First-principles data

DFT-r2SCAN run on KMg2InSe2S2 [Fmm2, no. 42] finished: volume = 27.4 Å³ per atom
DFT-r2SCAN run on HgCd3O4 [Pmmm, no. 47], -1.5% uniaxial deformation along [010] finished: lattice constant a = 3.381 Å, lattice constant b = 4.650 Å, lattice constant c = 6.782 Å, density = 9.372 g/cm³, mean distance to the nearest neighbour = 2.326 Å, shortest distance from Hg to its first shell of neighbours = 2.325 Å
DFT (LDA) run on NiAlAs [F-43m], on the lattice of NiAlP (remark: without LO-TO splitting) finished: highest zone-center phonon = 337 cm⁻¹
DFT (LDA) run on Hf2RhAu3 [P4mm, no. 99], +1% uniaxial deformation along [110] finished: calculated band gap = 0.00 eV
DFT-PBEsol run on Sc10CuAu [I4/mmm, no. 139] finished: spin polarisation near the Fermi level = 2.87 %
MS1 run on GaAl3As3Bi [Pmm2, no. 25] finished: electron effective mass = 0.08 electron masses
DFT-HSE06 run on Ga3AlPAs3 [R3m] finished: calculated band gap = 1.84 eV
DFT-PBEsol run on Cs2PtC2 [P-3m1, no. 164] finished: volume = 28.0 Å³ per atom; vs lab value: volume 28.71 Å³/atom (diffraction)
PET-MAD-S 1.6 (machine-learned potential) run on Ra2LaPO6 [Fm-3m, no. 225] finished: shear modulus (Hill average) = 67.62 GPa, Young's modulus (Hill average) = 175.5 GPa, Poisson's ratio (Hill average) = 0.297, longitudinal speed of sound in a polycrystal = 5.320 km/s, transverse speed of sound in a polycrystal = 2.857 km/s, elastic Debye temperature = 390.5 K
AK13 run on KAgGa2S4 [I-42m] finished: mean electronic relative permittivity = 4.340, long-wavelength refractive index (mean over directions) = 2.083
GFN1-xTB (tight binding) run on Al5P4Sb [I-4m2] finished: elastic constant C44 = 17.48 GPa, Poisson's ratio (Hill average) = 0.353, Vickers hardness (empirical estimate) = 3.508 GPa, longitudinal speed of sound in a polycrystal = 5.970 km/s, transverse speed of sound in a polycrystal = 2.847 km/s, elastic Debye temperature = 340.0 K
DFT-r2SCAN run on TiHfNbIr [F-43m, no. 216] finished: density = 12.62 g/cm³, mean distance to the nearest neighbour = 2.796 Å, lattice constant a = 6.457 Å, mean distance from the Hf site to its 8 nearest neighbours = 2.796 Å
DFT-HSE06 run on Ag3NbS4 [I-43m, no. 217] finished: calculated band gap = 1.87 eV
PET-OMat-S (machine-learned potential) run on TaPtTl [F-43m, no. 216] finished: shear modulus (Hill average) = 53.26 GPa, Young's modulus (Hill average) = 142.4 GPa, elastic constant C11 = 204.4 GPa, elastic constant C12 = 116.5 GPa, elastic constant C44 = 60.59 GPa, Poisson's ratio (Hill average) = 0.337
DFT-PBEsol run on Ca6SnS8 [Fm-3m, no. 225] finished: volume = 23.6 Å³ per atom
HSEsol+SOC run on YZrIr2Al [I-4m2], +1.2% uniaxial strain along [001] finished: density of states within about 0.2 eV of the Fermi level = 0.474 states/eV per atom, energy relative to the unstrained cell = 1.268 meV/atom, uniaxial stress, positive in tension = 1.911 GPa
DFT-r2SCAN run on B-ditantalum pentoxide, ε_biax = -1.5% in the (001) plane finished: static dielectric constant = 29.2; vs lab value: unstrained Ta2O5 (phase not stated): static permittivity 25 (bulk material)
PBEsol+U run on BaV2O6 [C2/m] finished: calculated smallest direct gap = 3.030 eV
rMS-RPBEl run on ScGeS [P4/nmm, no. 129] finished: density of states within about 0.2 eV of the Fermi level = 0.303 states/eV per atom
MACE-MPA-0 (machine-learned potential) run on PbMgSnTe3 [Imm2] finished: volume = 31.8 Å³ per atom
DFT-r2SCAN run on Mg2YLu2In [P3m1, no. 156] finished: density of states within about 0.4 eV of the Fermi level = 0.694 states/eV per atom, highest zone-centre vibration of the computed cell = 244.2 cm⁻¹, energy of mixing from Mg2Y3In and Mg2Lu3In in the P-3m1 structure = -1.365 meV/atom
DFT-HSE06 run on AuCu [C2/m, no. 12] finished: density of states within about 0.4 eV of the Fermi level = 0.226 states/eV per atom
DFT (LDA) run on HfPt4Se9Te [P3m1] (remark: doubtful: it relaxed to a cell whose proportions differ from the given one's by over 8%) finished: density of states within about 0.4 eV of the Fermi level = 0.297 states/eV per atom
DFT-HSE06 run on AsSb3Se3Te3 [Pm] finished: calculated band gap = 0.51 eV